DFT results

compound  space group  case  method  remark  result  experiment
α-CO  P213  at 0.5 GPa  r2SCAN+D3(BJ)  without LO-TO splitting  highest Γ-point phonon frequency 2193 cm⁻¹  CO (P213) at ambient pressure: highest zone-centre phonon = 2139 cm⁻¹ (Raman scattering)
H6Li2O6Pt  P-3  -0.75% biaxial strain in the (0001) plane  GW (G0W0@HSE06)  -  theoretical smallest direct gap 6.153 eV  -
Cu4MgS3Te2  R3m  -  r2SCAN  -  E_f -0.29 eV per atom  -
alpha-MgO4S  -  at 2.5 GPa  r2SCAN50  -  theoretical smallest direct gap 11.90 eV  -
L12 GeMn3  -  +2% biaxial strain in the (001) plane, other dimensions held  LAK  doubtful  E(ε) − E(0) 4.431 meV/atom; mean biaxial stress (tension positive) 2.527 GPa  -
FeGeO3  Pmma  -  rVV10  -  N(E) within ~0.2 eV of EF 0.405 states/eV per atom; spin polarization near EF -91.61 %; Voigt–Reuss–Hill shear modulus 24.73 GPa; E_Hill 66.45 GPa; largest single-site spin moment (m_max) 3.486 μB; Poisson's ratio from the Hill-averaged bulk and shear moduli 0.343  -
MgZrPtAg  F-43m  -  HSE06  without LO-TO splitting  highest Γ-point phonon frequency 254 cm⁻¹  -
Cu2ZnSnSe3S  Cm  -  BEEF-vdW  -  E_f -0.42 eV per atom  -
Ge2HfN2Zr3  P3m1  on the lattice of HfZr3Sn2N2  HISS  -  theoretical energy gap 0.00 eV  -
BeSe3Zn2  P3m1  at 1 GPa  PBEsol  -  cell volume per atom 20.3 A^3/atom  -
SiC3N4  Pm  -  r2SCAN+D3(BJ)  -  ε∞ (isotropic average) 5.346; long-wavelength index of refraction (isotropic average) 2.312  -
N2TaTi  Cmc2_1  -  HSEsol  -  N(E) within ~0.2 eV of EF 0.448 states/eV per atom  -
CdHg3Se5Zn  Imm2  at 4 GPa  r2SCAN  -  first-shell Cd bond distance (max.) 2.591 Å; ΔV/V0 -6.260 %  -
AgCsMgO2  Cmme  -  optPBE-vdW  -  theoretical smallest direct gap 1.474 eV  -
BaCaNi  P21/m  +2% uniaxial strain along [100], other dimensions held  HSE06  -  theoretical energy gap 0.00 eV  -
Al6NbNi4W  C2/m  on the lattice of Ti4NbWAl6  PBEsol  -  theoretical energy gap 0.00 eV  -
AgS6Sb3  P-1  on the lattice of AgBi3S6  r2SCAN  -  N(E) within ~0.2 eV of EF 0.463 states/eV per atom  -
Pb2CdSnTe4  P4mm  -2.4% biaxial strain in the (110) plane  r2SCAN+SOC  -  N(E) within ~0.2 eV of EF 0.094 states/eV per atom; E(ε) − E(0) 14.54 meV/atom; mean biaxial stress (tension positive) -3.188 GPa  -
MgPb7SSe7  P3m1  -  r2SCAN  -  hole conductivity effective mass (directional harmonic mean) 0.275 m_e  -
Cd4LaY  F-43m  -  PET-MAD-S 1.6 (machine-learned potential)  -  bulk modulus B 58 GPa  -
Zr3RhNi2  P4/mmm  -  r2SCAN  -  E_f -0.48 eV per atom  -
AsGaInP  P3m1  +1.6% biaxial strain in the (10-10) plane  r2SCANh  -  theoretical energy gap 0.73 eV  -
MgSb2  Immm  -  PBEsol  -  θD from elastic constants 236.2 K  -
Ga5N3Sb2  R3m  -  r2SCAN+SOC  -  N(E) within ~0.2 eV of EF 0.209 states/eV per atom  -
Ba3Nb2O9Sr  P-3m1  -  r2SCAN  -  volumetric mass density 5.862 g/cm3; mean NN distance 2.173 Å; cell length a 5.957 Å; c 7.644 Å; average distance from Nb to its 6 nearest neighbors 2.020 Å  -
Ru7Cu  Fm-3m  -  OFR2  doubtful  N(E) within ~0.2 eV of EF 1.360 states/eV per atom  -
CaSeTe3Zn3  R3m  at 4 GPa  HSE06  -  theoretical energy gap 2.52 eV  -
Ge2MoSb2Zr  P4mm  -  PET-MAD-S 1.6 (machine-learned potential)  -  c44 87.71 GPa; Poisson's ratio from the Hill-averaged bulk and shear moduli 0.214; longitudinal sound velocity vl (polycrystalline) 5.006 km/s; speed of sound (shear waves, polycrystal) 3.020 km/s; θD from elastic constants 369.0 K  -
AlAs2In2P  Cm  -  r2SCAN  doubtful  static dielectric constant κ 12.6  -
C2LaNi  Amm2  -  revTPSS  -  theoretical energy gap 0.00 eV  band gap = 0 eV (CeNiC2 type, a metal, no gap)
AgAlS2  P6_3/mmc  -  r2SCAN  -  cell volume per atom 19.7 A^3/atom  AgAlS2 (P3m1): volume = 18.14 Å³/atom (diffraction)
As2Ga3P  I-4m2  -  LDA  -  cell volume per atom 21.5 A^3/atom  -